| formula | space group | case | functional | result | experiment |
|---|---|---|---|---|---|
| Pb$_2$TaBa$_3$O$_9$ | P4/mmm, tetragonal | - | SevenNet-l3i5 (machine-learned potential) | isotropic shear modulus μ (Hill approximation) 58.79 GPa; E$_{Hill}$ 148.9 GPa; C$_{11}$ 207.9 GPa; C$_{12}$ 89.04 GPa; C$_{13}$ 54.05 GPa; C$_{33}$ 162.7 GPa | - |
| GaP (gallium phosphide) | P$\bar{6}$m2, hexagonal | - | GFN1-xTB (tight binding) | isotropic shear modulus μ (Hill approximation) 20.74 GPa; E$_{Hill}$ 56.88 GPa; energy difference ΔE with respect to the wurtzite phase 494.4 meV/atom; Poisson's ratio ν$_H$ in the Hill approximation 0.371 | GaP (F-43m): shear modulus 55.3 GPa (isotropic average of measured elastic constants), Young's modulus 139 GPa (polycrystal, 298 K), Poisson's ratio 0.31 (single crystal) |
| Sn$_3$SrBa$_2$O$_9$ | Cmmm, orthorhombic | - | MACE-MPA-0 (machine-learned potential) | isotropic shear modulus μ (Hill approximation) 82.65 GPa; E$_{Hill}$ 205.8 GPa; Poisson's ratio ν$_H$ in the Hill approximation 0.245; longitudinal sound velocity v$_l$ (polycrystalline) 6.072 km s⁻¹; transverse elastic wave velocity in the polycrystal 3.529 km s⁻¹; Debye temperature derived from elastic moduli 479.3 K | - |
| zincblende Si$_{0.5}$Ge$_{0.5}$ | - | - | MACE-MPA-0 (machine-learned potential) | isotropic shear modulus μ (Hill approximation) 42.90 GPa; E$_{Hill}$ 108.1 GPa; total-energy difference E − E_P$\bar{3}$m1 5.07 meV/atom; Poisson's ratio ν$_H$ in the Hill approximation 0.260; empirically predicted hardness H$_V$ 6.478 GPa; longitudinal sound velocity v$_l$ (polycrystalline) 5.862 km s⁻¹ | - |
| BaPd2PAs | P4mm | - | PET-OMat-S (machine-learned potential) | isotropic shear modulus μ (Hill approximation) 25.94 GPa; E$_{Hill}$ 67.84 GPa; C$_{11}$ 124.3 GPa; C$_{12}$ 23.06 GPa; C$_{13}$ 43.80 GPa; C$_{33}$ 69.80 GPa | - |
| Mg2CdZnO4 | P4mm | - | MACE-MPA-0 (machine-learned potential) | isotropic shear modulus μ (Hill approximation) 47.79 GPa; E$_{Hill}$ 126.6 GPa; C$_{11}$ 267.7 GPa; C$_{12}$ 79.56 GPa; C$_{13}$ 109.6 GPa; C$_{33}$ 103.8 GPa | - |
| Ge3As4 | P63/m | - | PET-OMAD-S (machine-learned potential) | isotropic shear modulus μ (Hill approximation) 16.53 GPa; E$_{Hill}$ 43.19 GPa; C$_{11}$ 53.91 GPa; C$_{12}$ 26.84 GPa; C$_{13}$ 27.17 GPa; C$_{33}$ 66.58 GPa | - |
| MoZr$_2$TiB$_8$ | Pmmm, orthorhombic | - | PET-OMat-S (machine-learned potential) | isotropic shear modulus μ (Hill approximation) 210.3 GPa; E$_{Hill}$ 492.3 GPa; Poisson's ratio ν$_H$ in the Hill approximation 0.171; longitudinal sound velocity v$_l$ (polycrystalline) 9.356 km s⁻¹; transverse elastic wave velocity in the polycrystal 5.896 km s⁻¹; Debye temperature derived from elastic moduli 914.1 K | - |
| zincblende tin carbide | - | - | DFT-LDA | isotropic shear modulus μ (Hill approximation) 87.59 GPa; E$_{Hill}$ 215.0 GPa; C$_{11}$ 206.9 GPa; C$_{12}$ 93.60 GPa; C$_{44}$ 117.3 GPa | - |
| NiTe$_2$ (nickel ditelluride) | Pa$\bar{3}$, cubic | - | PBE+D3(BJ) | isotropic shear modulus μ (Hill approximation) 37.19 GPa; E$_{Hill}$ 97.98 GPa; C$_{11}$ 144.2 GPa; C$_{12}$ 61.86 GPa; C$_{44}$ 34.77 GPa; Poisson's ratio ν$_H$ in the Hill approximation 0.317 | - |
| rutile manganese(II) fluoride | - | - | r2SCAN meta-GGA | isotropic shear modulus μ (Hill approximation) 29.37 GPa; E$_{Hill}$ 80.30 GPa; largest on-site spin moment 4.603 μB; Poisson's ratio ν$_H$ in the Hill approximation 0.367; longitudinal sound velocity v$_l$ (polycrystalline) 5.938 km s⁻¹ | shear modulus 31.65 GPa (rutile, 300 K, Hill average of single-crystal constants, pulse ultrasonic), ordered moment 5.04 μB (rutile, single crystal, for Mn, high-energy nonresonant magnetic x-ray diffraction), Poisson's ratio 0.346 (rutile, 298 K, Hill average from single-crystal elastic constants, ultrasonic pulse), longitudinal speed of sound 5.777 km/s (rutile, 298 K, isotropic Hill average from single-crystal elastic constants, ultrasonic pulse) |
| ordered CsBr$_{0.5}$I$_{0.5}$ | P4/mmm, tetragonal | - | PET-OMAD-S (machine-learned potential) | isotropic shear modulus μ (Hill approximation) 4.69 GPa; E$_{Hill}$ 12.25 GPa; C$_{11}$ 16.51 GPa; C$_{12}$ 11.74 GPa; C$_{13}$ 3.24 GPa; C$_{33}$ 25.23 GPa | - |
| Ti$_2$N$_2$O | Cmc2$_1$, orthorhombic | - | DFT (PBEsol) | isotropic shear modulus μ (Hill approximation) 27.99 GPa; E$_{Hill}$ 77.06 GPa; Poisson's ratio ν$_H$ in the Hill approximation 0.376; longitudinal sound velocity v$_l$ (polycrystalline) 7.037 km s⁻¹; transverse elastic wave velocity in the polycrystal 3.132 km s⁻¹ | - |
| Mg2Ge | Fm-3m | on the lattice of Mg2Sn | DFT-LDA | isotropic shear modulus μ (Hill approximation) 32.09 GPa; E$_{Hill}$ 69.38 GPa; C$_{11}$ 78.23 GPa; C$_{12}$ 2.27 GPa; C$_{44}$ 28.68 GPa | unstrained Mg2Ge (Fm-3m): shear modulus 46.8 GPa (Voigt average from measured stiffnesses), C11 117.9 GPa, C12 23 GPa (single crystal, 298 K, adiabatic), C44 46.5 GPa |
| CuAuLi$_4$Sb$_2$ | R3m, rhombohedral | - | DFT (PBEsol) | isotropic shear modulus μ (Hill approximation) 28.47 GPa; E$_{Hill}$ 73.75 GPa; C$_{11}$ 115.9 GPa; C$_{12}$ 41.69 GPa; C$_{13}$ 22.18 GPa; C$_{33}$ 137.0 GPa | - |
| Al$_8$Co$_3$Ir$_5$ | Pmmm, orthorhombic | - | SevenNet-l3i5 (machine-learned potential) | isotropic shear modulus μ (Hill approximation) 78.90 GPa; E$_{Hill}$ 210.9 GPa; Poisson's ratio ν$_H$ in the Hill approximation 0.336; longitudinal sound velocity v$_l$ (polycrystalline) 5.416 km s⁻¹; transverse elastic wave velocity in the polycrystal 2.689 km s⁻¹; Debye temperature derived from elastic moduli 383.3 K | - |